Computed values

compound & symmetry & theory & result & experiment \\
\hline
Rh6ZnAs4 & P-6m2 & DFT-r2SCAN & ε$_2$ at 0.5 eV excluding the intraband (Drude) term 62; ε$_2$ at 0.75 eV excluding the intraband (Drude) term 34; ε$_2$ at 1 eV excluding the intraband (Drude) term 30; ε$_2$ at 1.25 eV excluding the intraband (Drude) term 25; ε$_2$ at 1.5 eV excluding the intraband (Drude) term 25; ε$_2$ at 2 eV excluding the intraband (Drude) term 20 & - \\
BaSrMgAsP & Cmc21 & r2SCAN+rVV10 & B$_0$ 41 GPa & - \\
AgAu$_4$ & Immm & DFT-r2SCAN & ħω_p (intraband, unscreened) 8.34 eV; lowest bare plasma energy over all polarisations 8.00 eV; localised surface plasmon Q factor (−ε$_1$/ε$_2$) for 633 nm light 6.8; solar absorptivity of the opaque material 19 %; visible transmittance T$_{vis}$ at a film thickness of 10 nm 63 %; hyperbolic window width 0.00 eV & - \\
BaAlTaO$_5$ & C2/c & DFT-r2SCAN & average Bader charge of Ba 1.61 e; average Bader charge of Al 2.56 e; average Bader charge of Ta 3.06 e; average Bader charge of O -1.45 e & - \\
Ni$_{15}$AlSi$_4$ & P4/mmm & DFT-r2SCAN & density of electronic states at ε$_F$ 0.54 per eV per atom & - \\
Rb$_2$Mg$_3$Cl$_8$ & C2/m & r2SCAN+rVV10 & V/N 27.5 A^3/atom & - \\
Sr$_2$RhCu$_6$Zn & C2/m & DFT-r2SCAN & ħω_p (intraband, unscreened) 3.37 eV; lowest bare plasma energy over all polarisations 2.50 eV; lowest plasmon energy 9.42 eV; localised surface plasmon Q factor (−ε$_1$/ε$_2$) for 633 nm light 0.31; solar absorptivity of the opaque material 39 %; visible transmittance T$_{vis}$ at a film thickness of 10 nm 28 % & - \\
HfZr$_2$C$_2$ & C2/c & DFT-r2SCAN & B$_0$ 170 GPa & - \\
MgRuGe & Pnma & DFT-r2SCAN & Ru 4d partial density of states at the Fermi level per eV per Ru atom 0.73; Ge 4s partial density of states at the Fermi level per eV per Ge atom 0.050; Ge 4p partial density of states at the Fermi level per eV per Ge atom 0.26 & - \\
La$_2$Ir$_4$GeAs$_3$ & P$\bar{4}$m2 & DFT-r2SCAN & ΔE$_f$ -0.88 eV per atom & - \\
Hf3MoFe8 & R3m & r2SCAN+SOC & local orbital moment on Mo for spin quantisation along the c axis -0.042 μB; Mo orbital moment for magnetization along the a axis -0.041 μB & - \\
In$_2$PuO$_6$ & P4$_2$/mnm & r2SCAN shifted to the HSE06 gap & calculated absorption edge offset above E$_g$ 0.08 eV; energy at which direct absorption first reaches 10 per micrometre 3.56 eV; direct contribution to the absorption coefficient at 589 nm 0.00 per μm; theoretical maximum power conversion efficiency of a 0.5 μm thick solar cell from direct absorption 11.0 % & - \\
CsTl$_2$CdCl$_5$ & I4/mcm & r2SCAN+rVV10 & EFG V$_{zz}$ (Cd) -3.84 ×10²¹ V/m²; asymmetry parameter of the electric field gradient at Cd 0.00 & - \\
Y$_3$GaAl$_2$ & P$\bar{3}$m1 & DFT-r2SCAN & L* 83; redness (a*) 0.00; b* coordinate in CIELAB colour space 0.00; metric chroma C*$_{ab}$ 0.00 & - \\
PtGe13Si17P & Pm & DFT-r2SCAN & average Bader charge of Pt -1.42 e; average Bader charge of Ge -0.18 e; average Bader charge of Si 0.27 e; average Bader charge of P -0.82 e & - \\
L12 Fe$_3$Pt & - & DFT-r2SCAN & m(Fe) 3.11 μB; m(Pt) 0.38 μB & ordered moment = 2.7 μB (for Fe), ordered moment = 0.5 μB (Cu3Au type, for Pt, 4.2 K, atomically ordered) \\
MgRhPdSb & F$\bar{4}$3m & DFT-r2SCAN & ε$_2$ at 0.5 eV excluding the intraband (Drude) term 46; ε$_2$ at 0.75 eV excluding the intraband (Drude) term 20; ε$_2$ at 1 eV excluding the intraband (Drude) term 11; ε$_2$ at 1.25 eV excluding the intraband (Drude) term 6.7; ε$_2$ at 1.5 eV excluding the intraband (Drude) term 6.6; ε$_2$ at 2 eV excluding the intraband (Drude) term 7.1 & - \\
NaCrVO$_5$ & C2/c & DFT-HSE06 & calculated E$_g$^dir 1.68 eV & - \\
Ga$_2$Sn & I4/mmm & DFT-r2SCAN & hyperbolic window width 0.00 eV; average interband contribution to Im(ε) in the 800–2500 nm range 49 & - \\
MnCo3N & Pm-3m & DFT-r2SCAN & average Bader charge of Mn 0.62 e; average Bader charge of Co 0.25 e; average Bader charge of N -1.38 e & - \\
Tl$_2$AuInBr$_6$ & P1 & r2SCAN+rVV10 shifted to the HSE06 gap & energy at which direct absorption first reaches 1 per micrometre 3.12 eV; calculated absorption edge offset above E$_g$ 0.36 eV; energy at which direct absorption first reaches 10 per micrometre 3.63 eV; direct contribution to the absorption coefficient at 589 nm 0.00 per μm; theoretical maximum power conversion efficiency of a 0.5 μm thick solar cell from direct absorption 2.9 % & - \\
SrCaNp2O8 & P2/c & DFT-r2SCAN & E$_{hull}$ 42 meV/atom; cohesive energy (E$_{coh}$) 6.17 eV per atom; ρ 7.55 g/cm³; SOC-corrected formation energy -3.258 eV per atom & - \\
La$_2$Co & R$\bar{3}$m & DFT-r2SCAN & V/N 29.4 A^3/atom & - \\
La$_2$AuGaTe$_5$ & Cmc2$_1$ & r2SCAN+rVV10 shifted to the HSE06 gap & refractive index along the a axis at 589 nm 3.96; refractive index at 589 nm for light polarized along b 4.14; refractive index n in the crystallographic c direction at λ = 589 nm 3.99 & - \\